tantalum niobium nitride Ta$_{2}$Nb$_{3}$N$_{5}$ in #8, biaxially strained by +1% in the (001) plane
functional: PET-MAD-S 1.6 (machine-learned potential)
volume: 11.0 Å³/atom

Si2CGe in P-4m2, -2% uniaxial strain along [100]
functional: PET-MAD-S 1.6 (machine-learned potential)
volume: 14.8 Å³/atom

silver gallium antimonide Ag$_{6}$GaSb in #25, under uniaxial strain of -2.25% in the [100] direction
functional: r2SCAN meta-GGA
volume: 18.2 Å³/atom

cobalt aluminate in #227, under uniaxial strain of -3.6% in the [110] direction
functional: rigid-ion Morse (force field)
volume: 9.2 Å³/atom

SSe$_{3}$Ta$_{2}$ in #160, biaxially strained by -3% in the (0001) plane
functional: PBE+D3(BJ)
volume: 19.6 Å³/atom

Sc2NbVAl4Sb4 in C222, +0.8% biaxial strain in the (010) plane
functional: MACE-MPA-0 (machine-learned potential)
volume: 19.9 Å³/atom

scandium aluminum indium nitride Sc$_{5}$AlIn$_{2}$N$_{8}$ in #3, biaxially strained by -1.5% in the (001) plane
functional: SevenNet-0 (machine-learned potential)
volume: 11.2 Å³/atom

intermetallic Nd$_{2}$AgGa in #123, pressurized to 6 GPa
functional: MACE-MPA-0 (machine-learned potential)
volume: 23.7 Å³/atom

CN$_{3}$Zr$_{4}$ in #65, under uniaxial strain of -2% in the [001] direction
functional: DFT-LDA
volume: 11.7 Å³/atom

SiSn in #186
functional: DFT (PBE)
volume: 27.9 Å³/atom

calcium europium aluminum germanide CaEu$_{2}$Al$_{3}$Ge$_{3}$ in #194
functional: PBE+U
volume: 24.1 Å³/atom

CHf$_{2}$N$_{3}$Ti$_{6}$ in #12
functional: r2SCAN meta-GGA
volume: 13.3 Å³/atom

hafnium niobium titanium nitride HfNbTiN$_{3}$ in #44
functional: PET-OMat-S (machine-learned potential)
volume: 10.9 Å³/atom

tin tungsten oxide SnWO$_{5}$ in #6
functional: DFT (PBEsol)
volume: 13.6 Å³/atom

Sr3HfTi2O9 in P4/mmm
functional: SevenNet-l3i5 (machine-learned potential)
volume: 13.0 Å³/atom

Be$_{2}$CCaS in #156, biaxially strained by +3.6% in the (0001) plane
functional: DFT (PBE)
volume: 13.7 Å³/atom

Cr$_{2}$SeTe in #38, biaxially strained by -2.25% in the (100) plane
functional: DFT (PBEsol)
volume: 18.9 Å³/atom

ScInAl2N4 in I-4, +1.2% uniaxial strain along [001]
functional: DFT (PBEsol)
volume: 12.5 Å³/atom

intermetallic Fe$_{2}$Co$_{3}$Pt$_{3}$ in #115
functional: AM05
volume: 12.5 Å³/atom

C$_{5}$Ge$_{9}$Si$_{2}$ in #6, pressurized to 4 GPa
functional: DFT (PBEsol)
volume: 15.5 Å³/atom

cadmium scandium sulfide CdSc$_{2}$S$_{4}$ in #5
functional: MACE-MPA-0 (machine-learned potential)
volume: 27.4 Å³/atom

cubic barium zirconate in #221
functional: DFT (PBE)
volume: 15.1 Å³/atom
observed: volume 14.73 Å³/atom (diffraction)

tungsten
functional: r2SCAN meta-GGA
volume: 16.0 Å³/atom
observed: volume 15.85 Å³/atom (298 K, diffraction)

lead zirconium hafnium oxide Pb$_{2}$ZrHfO$_{6}$ in #25, under uniaxial strain of -0.8% in the [001] direction
functional: DFT (PBE)
volume: 14.7 Å³/atom

GeO$_{4}$Si in #109
functional: DFT (PBEsol)
volume: 8.6 Å³/atom

NaCl-type cadmium telluride
functional: DFT-LDA
volume: 26.3 Å³/atom
observed: CdTe (F-43m): volume 34.01 Å³/atom (diffraction)

cobalt arsenide in #194
functional: DFT (PBEsol)
volume: 13.2 Å³/atom
observed: CoAs (Cmcm): volume 13.43 Å³/atom (diffraction)

Ge$_{3}$Si in #160
functional: DFT (PBE)
volume: 22.8 Å³/atom

AlIn$_{3}$NSb$_{3}$ in #160, biaxially strained by -1.2% in the (0001) plane
functional: PET-MAD-S 1.6 (machine-learned potential)
volume: 27.0 Å³/atom

titanium platinum selenide TiPtSe$_{4}$ in #10, pressurized to 4 GPa
functional: r²SCAN+D3(BJ)
volume: 20.1 Å³/atom

TaNb in Pm-3m, at 4 GPa
functional: LAK
volume: 18.7 Å³/atom

NbO$_{6}$SnSrTi in #216, biaxially strained by -0.75% in the (001) plane
functional: PET-OMAD-S (machine-learned potential)
volume: 12.3 Å³/atom